Compound, Space group, System, Functional, Remark, Result, expt.
silicon tetraiodide, Pa-3, -, r2SCAN0, -, volume 47 Å³ per atom, volume = 42.98 Å³/atom (diffraction)
chalcopyrite CuGaS2, I-42d, -, r2SCAN+D4, -, lattice constant a 5.296 Å; lattice constant c 10.466 Å, a = 5.36 Å (298 K)
sodium telluride, Fm-3m, structure from r2SCAN with the rVV10 vdW correction, DD-RSH-CAM with spin-orbit coupling, -, calculated band gap 3.7 eV, -
europium phosphate, P2_1/c, -, r2SCANh, -, energy of formation -3.0 eV per atom, "formation enthalpy = -1870 kJ/mol (powder, 298 K, oxide melt solution calorimetry)"
Ba2CuTeO6, C2/m, structure relaxed at the r²SCAN level, r2SCANh, -, calculated least direct gap 2.71 eV, -
cubic strontium fluoride, Fm-3m, -, vdW-DF3-opt2, -, elastic constant C33 125 GPa; elastic constant C44 32.1 GPa; elastic constant C66 32.1 GPa, C44 = 31.8 GPa (single crystal)
Fe2VSn, Fm-3m, -, optB88-vdW, -, volume 14 Å³ per atom, volume = 13.23 Å³/atom (diffraction)
Pb5(PO4)3Cl, P63/m, -, r2SCANh, -, energy of formation -2.0 eV per atom, -
orthorhombic calcium chloride, Pnnm, -, r2SCANh, -, volume 28 Å³ per atom, volume = 28.09 Å³/atom (diffraction)
V5Ge3, I4/mcm, -, rev-vdW-DF2, -, lattice constant a 9.526 Å; lattice constant c 4.811 Å, "a = 9.55, c = 4.83 Å (W5Si3 type)"
HT-lithium cobalt oxide, -, at the r2SCAN+U geometry, G0W0 from HSE06, -, calculated band gap 4.4 eV, -
phenacite-type lithium tungstate, -, -, r2SCAN+rVV10, -, lattice constant a 14.247 Å; lattice constant c 9.506 Å, "a = 14.361, c = 9.602 Å (phenakite type, single crystal, X-ray diffraction)"
LuFe2O4, R-3m, -, r2SCAN+D3, D3 may have made this false; in its own antiferromagnetic order, net moment 0.0 μB per atom, "net moment = 0.414 μB/atom (a saturated moment, from the magnetisation)"
chalcopyrite manganese germanium diarsenide, -, structure relaxed at the r²SCAN level, r2SCAN with its own U and V, -, spin moment of Mn 4.43 μB, -
Sr4V2O4(Se2O5)(SeO3)4, Fdd2, -, B3LYP, -, lattice constant a 12.250 Å; lattice constant b 26.279 Å; lattice constant c 13.270 Å, "a = 12.158, b = 25.161, c = 12.859 Å (296 K, diffraction, on the paper's own axes)"
cubic rubidium borohydride, F-43m, -, DFT (PBEsol), -, isotropic shear modulus 8.36 GPa; isotropic Young's modulus 21.0 GPa; isotropic Poisson's ratio 0.254; elastic constant C11 34.1 GPa; elastic constant C12 4.3 GPa; elastic constant C13 4.3 GPa, -